Simulation summary

YGa2N3 (space group P-3m1, No. 164) by PET-MAD-S 1.6+D3(BJ) (machine-learned potential) (remark: without LO-TO splitting) → highest optical phonon frequency at Γ 673 cm⁻¹
ordered Si0.5Ge0.5 (space group P3m1, No. 156), +1.6% biaxial strain in the (0001) plane by PET-OMAD-S (machine-learned potential) (remark: without LO-TO splitting) → highest optical phonon frequency at Γ 459 cm⁻¹ [lab value: Si0.5Ge0.5 (diamond-type random alloy, Fd-3m): highest zone-centre phonon 490 cm⁻¹ (film, 300 K, Raman scattering)]
PbCdSe2 (space group R-3m, No. 166) by DFT (LDA) (remark: without LO-TO splitting) → highest optical phonon frequency at Γ 160 cm⁻¹
MoPt (space group P4/mmm, No. 123) by DFT (r2SCAN) (remark: without LO-TO splitting) → highest optical phonon frequency at Γ 187 cm⁻¹
KCo2In9 (space group P6/mmm, No. 191), at 1 GPa by PET-MAD-S 1.6 (machine-learned potential) (remark: without LO-TO splitting) → highest optical phonon frequency at Γ 272 cm⁻¹
RbCdSb (space group P4/nmm, No. 129) by DFT (LDA) (remark: without LO-TO splitting) → highest optical phonon frequency at Γ 151 cm⁻¹
ordered In0.5Al0.5P0.5As0.5 (space group P3m1, No. 156), -0.8% biaxial strain in the (0001) plane by revPBE+D3(BJ) (remark: without LO-TO splitting) → highest optical phonon frequency at Γ 408 cm⁻¹
GaSe, sheet, +1.2% biaxial strain in its plane by DFT-PBE (remark: without LO-TO splitting) → highest optical phonon frequency at Γ 295 cm⁻¹
titanium orthosilicate (TiSiO4) (space group F-43m, No. 216) by SevenNet-0+D3(BJ) (machine-learned potential) (remark: without LO-TO splitting) → highest optical phonon frequency at Γ 1070 cm⁻¹
cobalt(II) fluoride (CoF2) (space group P4_2/mnm, No. 136), on the lattice of MnF2 by PBE+U (remark: without LO-TO splitting) → highest optical phonon frequency at Γ 417 cm⁻¹
ordered Hf1.5Zr0.5NbN3 (space group P3m1, No. 156) by PET-OMat-S (machine-learned potential) (remark: without LO-TO splitting) → highest optical phonon frequency at Γ 538 cm⁻¹
In2AlP3 (space group I-4m2) by PET-OMAD-S (machine-learned potential) (remark: without LO-TO splitting) → highest optical phonon frequency at Γ 404 cm⁻¹
ordered W0.5Mo0.5Te2 (space group Cm, No. 8), at 3 GPa by PBE+D3(BJ) (remark: without LO-TO splitting) → highest optical phonon frequency at Γ 283 cm⁻¹
ordered InTe0.5Se0.5, atomically thin sheet by PW91 (remark: without LO-TO splitting) → highest optical phonon frequency at Γ 202 cm⁻¹
trigonal tellurium by PBE+D3(BJ) (remark: without LO-TO splitting) → highest optical phonon frequency at Γ 127 cm⁻¹ [lab value: highest zone-centre phonon 141.1 cm⁻¹ (hexagonal (trigonal) tellurium, Raman)]
BiSbSe3 (space group C2, No. 5) by PET-OMAD-S (machine-learned potential) (remark: without LO-TO splitting) → highest optical phonon frequency at Γ 185 cm⁻¹
Au3Sn3Si (space group Cm) by PET-OMat-S (machine-learned potential) (remark: without LO-TO splitting) → highest optical phonon frequency at Γ 245 cm⁻¹
MoAl2 (space group I4/mmm, No. 139) by PET-OMat-S (machine-learned potential) (remark: without LO-TO splitting) → highest optical phonon frequency at Γ 335 cm⁻¹
B11 TiCu by EAM (force field) (remark: without LO-TO splitting) → highest optical phonon frequency at Γ 267 cm⁻¹
B1 indium nitride by RPBE (remark: without LO-TO splitting) → highest optical phonon frequency at Γ 236 cm⁻¹ [lab value: InN (F-43m): highest zone-centre phonon 457 cm⁻¹ (film, Raman scattering)]
WAu (space group Pm-3m, No. 221) by SevenNet-l3i5 (machine-learned potential) (remark: without LO-TO splitting) → highest optical phonon frequency at Γ 133 cm⁻¹
ReO3-type aluminum fluoride by DFT-PBEsol (remark: without LO-TO splitting) → highest optical phonon frequency at Γ 660 cm⁻¹
GaBNAs (space group P3m1, No. 156), on the lattice of GaBNP by MACE-MPA-0 (machine-learned potential) (remark: without LO-TO splitting) → highest optical phonon frequency at Γ 684 cm⁻¹
Ta2W3 (space group C2/m, No. 12) by MACE-MPA-0 (machine-learned potential) (remark: without LO-TO splitting) → highest optical phonon frequency at Γ 178 cm⁻¹
Pd2Au (space group Immm), +6.75% shear strain between [100] and [010] by DFT-PBEsol (remark: without LO-TO splitting) → highest optical phonon frequency at Γ 195 cm⁻¹
rocksalt hafnium nitride by DFT-PBEsol (remark: without LO-TO splitting) → highest optical phonon frequency at Γ 509 cm⁻¹
C15 ScAl2 (space group Fd-3m, No. 227) by DFT (r2SCAN) (remark: without LO-TO splitting) → highest optical phonon frequency at Γ 474 cm⁻¹
Ga2AlAs3 (space group P3m1, No. 156), -1% uniaxial strain along [11-20] by GFN1-xTB (tight binding) (remark: without LO-TO splitting) → highest optical phonon frequency at Γ 330 cm⁻¹
WSeO6 (space group P4mm, No. 99) by PET-OMAD-S (machine-learned potential) (remark: without LO-TO splitting) → highest optical phonon frequency at Γ 985 cm⁻¹
CdHg2Se3 (space group Cm, No. 8) by PET-OMAD-S (machine-learned potential) (remark: without LO-TO splitting) → highest optical phonon frequency at Γ 187 cm⁻¹
ordered Cd0.2Hg0.8S0.2Te0.8 (space group Imm2, No. 44) by Stillinger-Weber (force field) (remark: without LO-TO splitting) → highest optical phonon frequency at Γ 341 cm⁻¹
GeBiSbSe4, atomically thin sheet by SevenNet-0 (machine-learned potential) (remark: without LO-TO splitting) → highest optical phonon frequency at Γ 191 cm⁻¹